Calculated properties

At the DFT (PBEsol) level, Cd3SeTe2 (#44) shows a lowest Γ-point phonon frequency excluding acoustic modes (imaginary reported as negative) of 35.05 cm-1, a lattice thermal conductivity at 300 K, averaged over x, y and z of 4.848 W/m·K and an average lattice thermal conductivity of the isotopically pure crystal at 300 K of 4.905 W/m·K.
At the PBEsol+D3 level, Cd4SSeTe2 (#111) shows a computed band gap of 0.62 eV.
At the r2SCAN meta-GGA level, TiNi2P2 (#164) shows a formation energy from the elements of -0.87 eV atom⁻¹.
According to r2SCAN meta-GGA, Ni2CuAl (P4/mmm) has a cell volume per atom of 11.2 Å³ per atom.
According to HSE06 hybrid DFT, scheelite-type YVO4 has a cell volume per atom of 11.7 Å³ per atom. As measured, YVO4 (I41/amd) has a volume of 13.28 Å³/atom (diffraction).
According to optB88-vdW, Ba2Bi2O2Te3 (C2/m) has a m_h* (harmonic average over directions) of 0.332 m₀.
At the HSE06 hybrid DFT level, PdCuBiO (#129) (remark: without LO-TO splitting) shows a highest phonon wavenumber at q = 0 (without LO–TO splitting) of 540 cm-1.
According to DFT (PBEsol), LaYLuAlO6 (#146) has an aggregate shear-wave velocity V_S of 3.248 km s⁻¹ and a Debye temperature from elastic constants of 467.6 K.
At the PBEsol+DMFT level, Ti2GeAsTe2 (#115) shows a computed band gap of 0.00 eV.
At the HSE06 hybrid DFT level, MgAl2GeO6 (#146) (same cell size and shape as MgAl2SnO6) shows a computed band gap of 5.61 eV.
At the DFT (PBEsol) level, WPt3Zn2 (#123) shows a cell volume per atom of 14.4 Å³ per atom.
At the DFT (PBEsol) level, CuHg2GaSe4 (#82) (+1.5% [110]/[001] shear strain) shows an E_strain of 0.499 meV per atom and a shear component of the stress tensor of 0.433 GPa.
At the HSE06 hybrid DFT level, Cs4MoWO4S4 (#5) shows a formation energy from the elements of -1.64 eV atom⁻¹.
According to r2SCAN+D3(BJ), GeN (#58) has a Γ-point frequency of the computational cell's topmost phonon branch of 877.6 cm-1.
At the PET-OMAD-S (machine-learned potential) level, AlB2-type MgB2 (#191) shows a formation energy from the elements of -0.14 eV atom⁻¹. Experiment gives it a formation enthalpy of -51.5 kJ/mol, or -0.178 eV/atom (calorimetry).
At the r2SCAN meta-GGA level, AgTlSe2 (#166) (under biaxial strain of +2.4% in the (11-20) plane) shows a cell volume per atom of 23.9 Å³ per atom. In the lab, unstrained AgTlSe2 (P-31m) shows a volume of 28.01 Å³/atom (diffraction).